Computed values

Calculations on a Sn_Al center (next to 10 Al and 2 Mo) in monoclinic intermetallic MoAl₅ (C2/c) (1 in 30) with r2SCAN yield an a-axis lattice constant of 8.545 angstrom, a b of 4.920 angstrom, a lattice constant c of 9.230 angstrom, an average distance from the dopant site to its 12 nearest neighbors of 2.850 angstrom and a ΔV/V (per-atom volumes) of 1.491 %. Calculations on a Si_P center (next to 1 Al and 3 In) in monoclinic Al₄In₂P₃As₃ (Cm) (11.1% Si) with r2SCAN yield an a-axis lattice constant of 13.41 angstrom, a b of 4.025 angstrom, a lattice constant c of 11.54 angstrom, an average distance from the dopant site to its 4 nearest neighbors of 2.509 angstrom and a ΔV/V (per-atom volumes) of 0.548 %. Experiment gives TaP (I41md) a = 3.32, c = 11.34 Å (body-centred tetragonal, non-centrosymmetric, single crystal, 300 K, x-ray diffraction) and a density of 11.1 g/cm³. Calculations on tetragonal tantalum monophosphide (TaP) (I4₁md) with PBEsol yield an a-axis lattice constant of 3.310 angstrom, a lattice constant c of 11.29 angstrom, a crystallographic density Dx of 11.38 g/cm^3, an average nearest-neighbor distance ⟨dNN⟩ of 2.512 angstrom and a mean interatomic distance between tantalum and its 6 nearest neighbouring atoms of 2.517 angstrom. With r2SCAN, we obtain for Na substituting for K in KLaHf2O6 (I-42m) (1 in 4) an a-axis lattice constant of 5.691 angstrom, a lattice constant c of 8.294 angstrom, an average distance from the dopant site to its 20 nearest neighbors of 3.128 angstrom and a ΔV/V (per-atom volumes) of -0.571 %. Calculations on a sheet of GeSe with PBEsol yield an a-axis lattice constant of 3.945 angstrom, a b of 4.045 angstrom and a geometric thickness (center to center of the outermost atoms) of 2.649 angstrom. Calculations on tetragonal Ti₂NbN₃ (titanium niobium nitride) (I4/mmm) with PBE yield an a-axis lattice constant of 3.053 angstrom, a lattice constant c of 12.91 angstrom, a crystallographic density Dx of 6.365 g/cm^3, an average nearest-neighbor distance ⟨dNN⟩ of 2.113 angstrom and a shortest interatomic distance d_min of 2.089 angstrom. Experimentally, CuBiSeO (P4/nmm) has a = 3.926, c = 8.925 Å (tetragonal layered, XRD refinement). Calculations on tetragonal CuBiSeO (P4/nmm) with r2SCAN yield an a-axis lattice constant of 3.922 angstrom and a lattice constant c of 9.028 angstrom. With PBEsol, we obtain for a Ga_Si center (site 1 of 2) in monoclinic ordered Sn₀.₂Si₀.₃Ge₀.₅ (C2) (1 in 9) an a-axis lattice constant of 12.91 angstrom, a b of 5.745 angstrom, a lattice constant c of 9.128 angstrom, an average distance from the dopant site to its 4 nearest neighbors of 2.443 angstrom and a ΔV/V (per-atom volumes) of 0.553 %. With PBE, we obtain for tetragonal intermetallic TaAl (P4/mmm) an a-axis lattice constant of 2.833 angstrom and a lattice constant c of 4.189 angstrom. Calculations on a Te_As center (site 3 of 3) in rhombohedral ordered In₀.₆Ga₀.₄P₀.₄As₀.₆ (R3m) (11.1% Te) with PBEsol yield an a-axis lattice constant of 4.160 angstrom, a lattice constant c of 51.19 angstrom, an average distance from the dopant site to its 4 nearest neighbors of 2.799 angstrom and a ΔV/V (per-atom volumes) of 2.485 %.